Compound; Space group; Theory; Calculated band gap [eV]; measured
rhombohedral HgGaSbTe; R3m; HSEsol; 0.26; -
monoclinic Al₅As₃S₃; Cm; HSEsol; 2.32; -
hexagonal GaTe; P63/mmc; HSE06+D3; 0.58; GaTe (P63/mmc): smallest direct gap = 1.45 eV (film, optical transmission)
monoclinic Cu2SiS3; Cc; HSE06 hybrid DFT; 2.52; band gap = 2.56 eV (powder)
tetragonal Ga₂TeSe₂; I4₁md; HSE06 hybrid DFT; 2.60; -
monoclinic CrNbO₄ (chromium niobate); C2/m; r2SCAN+U; 2.29; CrNbO4 (alloy, P42/mnm): band gap = 2.39 eV (UV-vis diffuse reflectance)
Au4Mo5O17; P-1; HSE06 hybrid DFT; 2.75; -
orthorhombic Zr₂Ni₃; Fdd2; r2SCAN meta-GGA; 0.00; -
monoclinic Y₂O₂(O₂); C2/m; DD-r2SCANH with spin-orbit coupling; 6.92; -
CdBe3Se4; R3m; HSE06 hybrid DFT; 2.49; -
trigonal CaCdSeS; P3m1; HSE06 hybrid DFT; 1.68; -
orthorhombic KGaH₄ (potassium gallium hydride); Pnma; HSE06 hybrid DFT; 6.24; -